Calculated properties

- HfTiF6 (space group R-3m): r2SCAN+U shifted to the HSE06 gap static index of refraction (electronic only) 1.50, ε_∞ 2.24, index of refraction n for 589 nm light 1.55, V-number 7.2, threshold energy for direct absorption of 1 per micrometer 2.85 eV, computed onset energy in excess of the band gap E_g 0.26 eV
- PdAu6In2 (space group C2/m, no. 12): r2SCAN DOS(E_F) (with SOC) 0.29 per eV per atom
- KYPaS4 (space group Imma): r2SCAN+rVV10 formation energy -2.0 eV per atom
- K3TlPa2Se6 (space group C2/m): r2SCAN+rVV10 occupation n_3p per K atom 6.0, VBM-referenced center of mass of the occupied K 3p partial DOS -14.55 eV, occupation n_6s per Tl atom 1.9, VBM-referenced center of mass of the occupied Tl 6s partial DOS -4.73 eV, occupation n_6p per Tl atom 1.0, occupation n_6d per Pa atom 2.4
- HfCuZnSn (space group Pmmm, no. 47): r2SCAN reflectance (λ = 450 nm) 52 %, reflectance (λ = 550 nm) 52 %, reflectance (λ = 633 nm) 49 %, reflectance (λ = 650 nm) 49 %
- GdIr4B4 (space group P4_2/n, no. 86): r2SCAN computed bandgap 0.0 eV
- NbI5 (space group P-1, no. 2): r2SCAN+rVV10 average volume per atom 38 Å3/atom; vs experiment: volume 37.95 Å³/atom (diffraction)
- Cr5S4 (space group I4/m, no. 87): r2SCAN V_zz(S) -1.27 ×10²¹ V/m², electric field gradient asymmetry η at the sulfur nucleus 0.77, size of the S NMR quadrupolar coupling C_Q 2.14 MHz, highest-frequency S NQR line 1.17 MHz
- Li3BiO3 (space group P-1, no. 2): r2SCAN + spin-orbit coupling spin-splitting energy ΔE (VB) 0.00 meV, spin-splitting parameter α of the valence band 0.00 eV Å, spin-splitting energy ΔE (CB) 0.00 meV, spin-splitting coefficient α for conduction electrons 0.00 eV Å
- Rb3Dy2TmTe6 (space group C2/m): r2SCAN+rVV10 shifted to the HSE06 gap (remark: 4f levels left out) computed onset energy in excess of the band gap E_g 0.99 eV, threshold energy for direct absorption of 10 per micrometer 3.00 eV, α_dir(589 nm) 0.00 per μm, theoretical maximum power conversion efficiency of a 0.5 μm thick solar cell from direct absorption 3.3 %
- LaCeAl2O6 (space group P4/mmm, no. 123): r2SCAN+U E_hull 7 meV atom⁻¹, density 6.61 g/cm3
- Sr2YCu2MnO7 (space group Ima2, no. 46): r2SCAN+U shifted to the HSE06 gap refractive index for 589 nm light polarised parallel to the a-axis 2.30, RI at 589 nm (along b) 2.84, index of refraction for c-polarized light (589 nm) 2.93
- ordered CaGa2.5Al1.5 (space group P-4m2, no. 115): r2SCAN V_zz(Ca) 0.82 ×10²¹ V/m², electric field gradient asymmetry η at the calcium nucleus 0.32, size of the Ca NMR quadrupolar coupling C_Q 0.809 MHz, highest-frequency Ca NQR line 0.172 MHz
- SrZnO2 (space group Pna2_1, no. 33): r2SCAN shifted to the HSE06 gap threshold energy for direct absorption of 1 per micrometer 3.69 eV, computed onset energy in excess of the band gap E_g 0.06 eV, threshold energy for direct absorption of 10 per micrometer 4.52 eV, α_dir(589 nm) 0.00 per μm, theoretical maximum power conversion efficiency of a 0.5 μm thick solar cell from direct absorption 0.6 %
- BaCaSnCl6 (space group P-31c, no. 163): r2SCAN+rVV10 Ca–Cl nearest-neighbor distance 2.73 Å, Sn–Cl nearest-neighbor distance 2.83 Å, Ba–Cl nearest-neighbor distance 3.07 Å
- BaCa2Mg (space group I4/mmm): r2SCAN reflectance trough wavelength 540 nm, dip reflectivity R_dip 44 %
- Mg2Zn2Al3 (space group C2/m, no. 12): r2SCAN stiffness matrix element C11 119 GPa, stiffness matrix element C12 38.3 GPa, stiffness matrix element C13 47.0 GPa, stiffness matrix element C22 122 GPa, stiffness matrix element C23 53.0 GPa, stiffness matrix element C33 97.6 GPa
- Pd3Bi2Se2 (space group I213): r2SCAN absorption cross section per particle volume (C_abs/V) for a small sphere immersed in water, 400 to 700 nm 15 μm²/μm³, absorption cross section per particle volume (C_abs/V) for a small sphere immersed in water, 700 to 1350 nm 5.7 μm²/μm³
- ordered CsI0.2Br0.8 (space group I4/mmm, no. 139): r2SCAN + spin-orbit coupling spin-splitting energy ΔE (VB) 0.00 meV, spin-splitting parameter α of the valence band 0.00 eV Å, spin-splitting energy ΔE (CB) 0.00 meV, spin-splitting coefficient α for conduction electrons 0.00 eV Å
- ordered YMg0.5Zn0.5 (space group P4/mmm, no. 123): r2SCAN on-site magnetic moment m_Y 0.10 Bohr magnetons, on-site magnetic moment m_Mg 0.04 Bohr magnetons
- YbNiIn4 (space group Cmcm, no. 63): r2SCAN (remark: metallic, and in good metals electrons carry most of the heat) B/G 2.09, longitudinal wave speed c_L 3.55 km s⁻¹, v_t 1.92 km s⁻¹, average sound speed v_avg 2.14 km s⁻¹, T_D 228 K, lower limit of lattice thermal conductivity 0.53 W/(m K)
- LaMgCu5 (space group Pnma, no. 62): r2SCAN V_zz(La) 4.17 ×10²¹ V/m², electric field gradient asymmetry η at the lanthanum nucleus 0.14, size of the La NMR quadrupolar coupling C_Q 20.8 MHz, highest-frequency La NQR line 4.44 MHz, V_zz(Mg) -0.28 ×10²¹ V/m², electric field gradient asymmetry η at the magnesium nucleus 0.79
- ordered Sc3In1.5Ga0.5 (space group P2_1/m, no. 11): r2SCAN mean net atomic charge of Sc from Bader analysis 1.22 e, mean net atomic charge of In from Bader analysis -1.71 e, mean net atomic charge of Ga from Bader analysis -2.21 e
- Mn3GeCl8 (space group R-3m, no. 166): r2SCAN+U+rVV10 formation energy -1.4 eV per atom
- SrCaAuSi3 (space group Fmmm, no. 69): r2SCAN plasma energy 1.89 eV, Fermi velocity v_F (rms) 5.12 ×10⁵ m/s, ρ_0λ product 71.4 ×10⁻¹⁶ Ω m², minimum plasma frequency 1.49 eV, plasma frequency along the direction where it is highest 2.38 eV, resistivity scaling figure of merit ρλ for the best axis 46.8 ×10⁻¹⁶ Ω m²
- Ti4Nb2Zn3C3 (space group C2/c, no. 15): r2SCAN mean net atomic charge of Ti from Bader analysis 1.47 e, mean net atomic charge of Nb from Bader analysis 1.26 e, mean net atomic charge of Zn from Bader analysis -0.80 e, mean net atomic charge of C from Bader analysis -2.00 e
- WRh4Zn3 (space group P4/mmm, no. 123): r2SCAN mean atoms-in-molecules (AIM) basin volume for W 13.4 Å³, mean atoms-in-molecules (AIM) basin volume for Rh 16.1 Å³, mean atoms-in-molecules (AIM) basin volume for Zn 10.6 Å³
- LaScW2C3 (space group Cm, no. 8): r2SCAN CIELAB lightness 71, a* 5, CIELAB b* 1, chroma C* 5
- C20H11NO2 (space group C2/c, no. 15): r2SCAN+rVV10 mean net atomic charge of C from Bader analysis 0.14 e, mean net atomic charge of H from Bader analysis 0.08 e, mean net atomic charge of O from Bader analysis -1.19 e, mean net atomic charge of N from Bader analysis -1.35 e
- C5H9LuN2O8 (space group C222_1, no. 20): r2SCAN+rVV10 N–H nearest-neighbor distance 1.02 Å, H–C nearest-neighbor distance 1.09 Å, C–O nearest-neighbor distance 1.25 Å, Lu–O nearest-neighbor distance 2.24 Å
- Pm3Sm5N8 (space group R-3m, no. 166): r2SCAN hole effective mass in the ab plane 0.44 m₀, hole effective mass along c 0.45 m₀
- C5H5AgO4 (space group P21): r2SCAN+rVV10 electron DOS mass m_de 5.7 m₀, electron effective density of states (Nc) at 300 K 3.4e+20 cm^-3, gap to the next-higher conduction band 0.01 eV, hole effective mass m_p* 4.9 m₀, density-of-states mass m_d* for holes 11 m₀, valence band effective density of states N_v at 300 K 9.7e+20 cm^-3